Calculated properties

A neutral Se vacancy in LiAsSe2 in Cc was studied in DFT (r2SCAN), where its change of the net moment by a vacancy equals 0.00 μB.
Within r2SCANh, triclinic Be16PbSi15As16P16 in #1 is found to have a formation energy of -0.36 eV per atom.
Within DFT (r2SCAN), a (20-21)-oriented surface of hexagonal Ir2Sn3 in #194 is found to have a surface energy of 1.18 J/m².
MnPt2Cu5 in Pbam was studied in DFT (r2SCAN), where its volume equals 12.9 Å³ per atom.
spinel ZnIn2O4 was studied in DFT (r2SCAN), where its calculated least direct gap equals 1.93 eV.
CoIr4 in I4/m was studied in DFT (r2SCAN), where its volume equals 13.7 Å³ per atom.
pyrochlore Gd2Ru2O7 was studied in DFT (r2SCAN), where its volume equals 12.2 Å³ per atom.
orthorhombic Ru5Rh7 in #65 was studied in r2SCAN+rVV10, where its shear modulus equals 199 GPa and its Young's modulus equals 493 GPa.
Within DFT (r2SCAN), interstitial cobalt in monoclinic YTa3N6 in #11 is found to have a volume that one added Co atom takes up of 11.4 Å³ and a change of the cell's net moment with one Co atom added of 0.00 μB.
cubic Mg7Sc16VO32 in #215 was studied in r2SCAN0, where its density equals 3.63 g/cm³ and its energy above competing phases equals 68 meV/atom.
Within DFT (r2SCAN), monoclinic InRuO4 in #14 is found to have a bulk modulus of 200 GPa.
cubic PaGe3 in #221 was studied in r2SCAN+rVV10, where its bulk modulus equals 116 GPa.
Within hybrid DFT (HSE06), ZnAs2 in P21/c is found to have a volume of 23.6 Å³ per atom. As measured, ZnAs2 (P21/c) has a volume of 23.29 Å³/atom (diffraction).
Within a hydrogen-like model (on r2SCAN's band mass), Cu vacancy in Ag3Cu3P2S8 in P1 (remark: a hydrogen-like estimate) is found to have a defect's acceptor level, above the valence-band top of 0.13 eV and a defect's deepest level, from the nearer band edge of 0.13 eV.
MoNiB2 in Pnma was studied in DFT (r2SCAN), where its shear modulus equals 161 GPa and its Young's modulus equals 411 GPa.
tetragonal V16H in #115 (no spin) was studied in DFT (r2SCAN), where its formation energy equals -0.03 eV per atom.